Computed values

[MS2] orthorhombic SiGe in Pmma, no. 51: mean atomic volume = 21.4 Å³/atom
[OFR2] NaUO4 in R-3m, +1.2% biaxial strain in the (0001) plane: mean atomic volume = 13.3 Å³/atom; vs measured: unstrained NaUO4 (R-3m): volume = 13.28 Å³/atom (diffraction)
[MS0] cubic SnPbLi2 in F-43m, no. 216: mean atomic volume = 23.4 Å³/atom
[r2SCAN] tetragonal Mn4Ti6ZrHf in I4/mmm, no. 139: mean atomic volume = 15.4 Å³/atom